[r2SCAN] magnesium scandium sulfide thiospinel (210): E_surf = 0.82 J m⁻²
[r2SCAN] Ba2H3I (P-3m1): shear modulus G = 17 GPa, Young's modulus of elasticity = 42 GPa
[r²SCAN+rVV10] Pb2SiSe4 (No. 14): formation enthalpy = -0.61 eV/atom
[HSE06] wurtzite lithium iodide: theoretical smallest valence-to-conduction band separation at the same k-point = 5.48 eV; vs experiment: LiI (P63mc): optical gap = 6.12 eV (film, exciton spectrum)
[r²SCAN+rVV10] La-Nb-Os compound LaNb2Os2 (No. 139): density = 11.20 g/cc, formation energy with respect to competing phases = 10 meV atom⁻¹, cohesive energy per atom = 7.22 eV/atom, DOS at E_F = 0.62 per eV per atom
[r2SCAN] ordered AgAlTe1.5S0.5 (No. 5): mean atomic volume = 28.0 Å³ per atom
[r2SCAN] Zr-Pd-In compound ZrPd15In4 (No. 123): density = 11.13 g/cc, formation energy with respect to competing phases = 19 meV atom⁻¹, cohesive energy per atom = 4.40 eV/atom, DOS at E_F = 0.59 per eV per atom
[G₀W₀@r²SCAN] titanium tantalum boride TiTa2B2 (No. 127), start: r²SCAN: Fermi-level renormalisation factor Z from single-shot GW on r²SCAN = 0.72, G0W0 band narrowing at the Fermi level (r2SCAN starting point) = 3 %, occupied band width W_occ (G0W0 starting from r²SCAN) = 7.79 eV
[HSE06] LiGeBO4 (No. 82): theoretical smallest valence-to-conduction band separation at the same k-point = 7.06 eV
[r2SCAN] barium aluminum phosphide Ba3Al2P4 (No. 62): shear modulus G = 26 GPa, Young's modulus of elasticity = 65 GPa
[AFQMC on cohesion (with the RPA's size correction)] CuGaSeS (I212121): cohesive energy from auxiliary-field quantum Monte Carlo = 3.741 eV/atom, fraction of the cohesive energy due to electron correlation = 45 %
[r2SCAN] Nb-Mo compound NbMo5 (No. 65): bulk modulus B = 256 GPa
[linear response in PBEsol] Zr-Ni-Al compound Zr2NiAl3 (No. 166): total EPC strength = 0.41
[r²SCAN+U] double perovskite barium magnesium tungstate (No. 225): formation enthalpy = -3.00 eV/atom
[r2SCAN] Ti2Pd2Au (Cmcm): shear modulus G = 57.2 GPa, Young's modulus of elasticity = 154 GPa
[PBEsol] zirconium niobium carbide ZrNb2C2 (No. 15), (11-1) facet: vacuum work function = 3.25 eV
[diffusion Monte Carlo on cohesion (with LDA's fixed nodes, against r²SCAN)] ordered K0.125Na0.875AlSiO4 (No. 1): cohesive energy correction ΔE_coh from diffusion quantum Monte Carlo = 0.03 eV/atom
[r2SCAN] tricadmium silicate (100) (No. 129): E_surf = 1.05 J m⁻²
[r²SCAN+U] aluminum vanadium oxide Al4V2O9 (No. 165): density = 4.33 g/cc, formation energy with respect to competing phases = 22 meV atom⁻¹
[r²SCAN+rVV10] pyrite-type MgTe2 (Pa-3): bulk modulus B = 44 GPa
[derived from the RPA on the spins' coupling (on r²SCAN+U's orbitals)] CoH6C4O6 (No. 14) (remark: too small to rank the orders): E_FM − E_AFM for the lowest antiparallel configuration (RPA) = 4 meV per magnetic atom
[r²SCAN+rVV10] HgCdSeS (R3m), (01-15) surface (remark: may be polar): E_surf = 0.54 J m⁻²
[r2SCAN] BaBS3 (P21/c), (101) surface: E_surf = 0.26 J m⁻²
[r2SCAN] CdZn4S5 (Imm2): formation enthalpy = -0.94 eV/atom